DFT results

Nb6SbAl [#200], on the lattice of Nb6WAl
functional: rev-vdW-DF2
average DOS within approximately ±0.2 eV of the Fermi level: 1.346 states/eV per atom

Ti-Pt-In compound TiPt3In2 [#123]
functional: PBEsol
average DOS within approximately ±0.2 eV of the Fermi level: 0.364 states/eV per atom
polycrystalline shear modulus in the Voigt-Reuss-Hill approximation: 35.35 GPa
Young's modulus (Voigt–Reuss–Hill average): 99.17 GPa
elastic stiffness constant C11: 196.5 GPa
elastic stiffness constant C12: 176.3 GPa
elastic stiffness constant C13: 150.0 GPa

strontium gold silicide (SrAu2Si2) [#139]
functional: PBEsol
average DOS within approximately ±0.2 eV of the Fermi level: 0.307 states/eV per atom
orientationally averaged unscreened plasma frequency: 5.595 eV
in-plane Drude plasma frequency: 5.342 eV
free-carrier plasma energy in the c direction: 6.069 eV
direction-averaged ρλ: 13.99 10⁻¹⁶ Ω m²
resistivity–mean free path product in the basal plane: 15.30 10⁻¹⁶ Ω m²

Mo3TiCN [#44]
functional: rev-vdW-DF2
average DOS within approximately ±0.2 eV of the Fermi level: 0.499 states/eV per atom

La4ZnIn [P4/mmm]
functional: MS0
average DOS within approximately ±0.2 eV of the Fermi level: 1.281 states/eV per atom

niobium titanium molybdenum boride (NbTi2MoB4) [#38]
functional: r2SCAN
average DOS within approximately ±0.2 eV of the Fermi level: 0.301 states/eV per atom

lutetium scandium sulfide (LuSc2S3) [#164]
functional: PBEsol
average DOS within approximately ±0.2 eV of the Fermi level: 0.464 states/eV per atom
polycrystalline shear modulus in the Voigt-Reuss-Hill approximation: 57.20 GPa
Young's modulus (Voigt–Reuss–Hill average): 146.2 GPa
elastic stiffness constant C11: 183.0 GPa
elastic stiffness constant C12: 56.44 GPa
elastic stiffness constant C13: 89.32 GPa

PbSn2ZnTe4 [C2/m]
functional: LDA
average DOS within approximately ±0.2 eV of the Fermi level: 0.162 states/eV per atom

ordered Ga1.5Al0.5NSb [#160]
functional: r2SCAN+SOC
remark: doubtful
average DOS within approximately ±0.2 eV of the Fermi level: 0.232 states/eV per atom

Sc2GeS [#166], on the lattice of Sc2SiS
functional: r2SCAN
average DOS within approximately ±0.2 eV of the Fermi level: 0.238 states/eV per atom
mean carrier speed at the Fermi energy: 5.081 10⁵ m/s

Ag2ZnCd [I-4m2]
functional: SOGGA11
average DOS within approximately ±0.2 eV of the Fermi level: 0.258 states/eV per atom
mean carrier speed at the Fermi energy: 12.28 10⁵ m/s

titanium gallium nitride (Ti2GaN) [#160]
functional: MVS
average DOS within approximately ±0.2 eV of the Fermi level: 0.429 states/eV per atom
mean carrier speed at the Fermi energy: 3.731 10⁵ m/s

zirconium gold phosphide (Zr6AuP2) [#189]
functional: r2SCAN
average DOS within approximately ±0.2 eV of the Fermi level: 0.658 states/eV per atom

indium telluride (In3Te4) [#166], +1.5% uniaxial strain along [1-100]
functional: HISS+SOC
average DOS within approximately ±0.2 eV of the Fermi level: 0.172 states/eV per atom

CsCl-type InPd, -1.6% uniaxial strain along [110]
functional: r2SCAN
average DOS within approximately ±0.2 eV of the Fermi level: 0.308 states/eV per atom
mean carrier speed at the Fermi energy: 11.23 10⁵ m/s
elastic strain energy: 1.061 meV atom⁻¹
uniaxial stress (tension positive): -1.661 GPa

HfTi2N2 [Immm], at 2.5 GPa
functional: r2SCAN
average DOS within approximately ±0.2 eV of the Fermi level: 0.388 states/eV per atom

V-Cu compound V3Cu2 [#139], at 4 GPa
functional: r2SCAN
average DOS within approximately ±0.2 eV of the Fermi level: 0.686 states/eV per atom

Ti-Ga-Sn compound Ti2GaSn [#119]
functional: optPBE-vdW
average DOS within approximately ±0.2 eV of the Fermi level: 0.697 states/eV per atom
mean carrier speed at the Fermi energy: 3.112 10⁵ m/s

Hf3Cu2 [I4/mmm], at 4 GPa
functional: PBEsol
average DOS within approximately ±0.2 eV of the Fermi level: 0.718 states/eV per atom

Zr-Ru-Hg compound Zr2RuHg [#123]
functional: PBEsol
average DOS within approximately ±0.2 eV of the Fermi level: 0.707 states/eV per atom
mean carrier speed at the Fermi energy: 3.352 10⁵ m/s

Mg-Ti-Cu compound MgTi2Cu3 [#123], on the lattice of MgTi2Pd3
functional: PBEsol
average DOS within approximately ±0.2 eV of the Fermi level: 1.040 states/eV per atom
DOS spin polarization near EF: 5.76 %
maximum local spin moment: 0.427 μB

tungsten vanadium carbide (WVC2) [#166], on the lattice of WTiC2
functional: LDA
average DOS within approximately ±0.2 eV of the Fermi level: 0.580 states/eV per atom
mean carrier speed at the Fermi energy: 5.244 10⁵ m/s

Ru-Al compound RuAl5 [#164]
functional: OFR2
average DOS within approximately ±0.2 eV of the Fermi level: 0.459 states/eV per atom

Co4N (tetracobalt nitride) [#221], +3% biaxial strain in the (111) plane, other dimensions held
functional: r2SCAN+rVV10
average DOS within approximately ±0.2 eV of the Fermi level: 0.906 states/eV per atom
DOS spin polarization near EF: -79.72 %
maximum local spin moment: 2.120 μB
elastic strain energy: 26.50 meV atom⁻¹
half-trace of the in-plane stress tensor (compression negative): 13.18 GPa
experiment: Co4N (Pm-3m): ordered moment 1.75 μB (film, for Co, 17 K, polarised neutron reflectivity at 0.5 T)

Sr-La-Al compound SrLa2Al2 [#65]
functional: rVV10
average DOS within approximately ±0.2 eV of the Fermi level: 1.246 states/eV per atom

MnHgSeTe [P3m1]
functional: r2SCAN+rVV10
remark: not the ground state
average DOS within approximately ±0.2 eV of the Fermi level: 0.029 states/eV per atom
DOS spin polarization near EF: 58.72 %
maximum local spin moment: 4.465 μB

NbMoW [Imma]
functional: HSE06
average DOS within approximately ±0.2 eV of the Fermi level: 0.723 states/eV per atom

barium hafnium phosphide (BaHfP2) [#166]
functional: SCAN
average DOS within approximately ±0.2 eV of the Fermi level: 0.130 states/eV per atom

Fe3N (triiron nitride) [#182]
functional: PBEsol+SOC
average DOS within approximately ±0.2 eV of the Fermi level: 0.880 states/eV per atom
maximum local spin moment: 1.940 μB
max. abs. orbital moment on a single atom: 0.037 μB
experiment: ordered moment 2.2 μB (powder, for Fe, 4.2 K, time-of-flight neutron diffraction)

Au-Al compound Au5Al [#65]
functional: LDA
average DOS within approximately ±0.2 eV of the Fermi level: 0.309 states/eV per atom

Ca-Mg-Zn-In compound CaMgZn2In [#119], on the lattice of CaMgZn2Al
functional: HSE03
average DOS within approximately ±0.2 eV of the Fermi level: 0.407 states/eV per atom

Zn3SiAl [P63mc], on the lattice of Zn3GaAl
functional: HSE06
remark: doubtful: the k-mesh, or the interpolation on it, may be too coarse
average DOS within approximately ±0.2 eV of the Fermi level: 0.336 states/eV per atom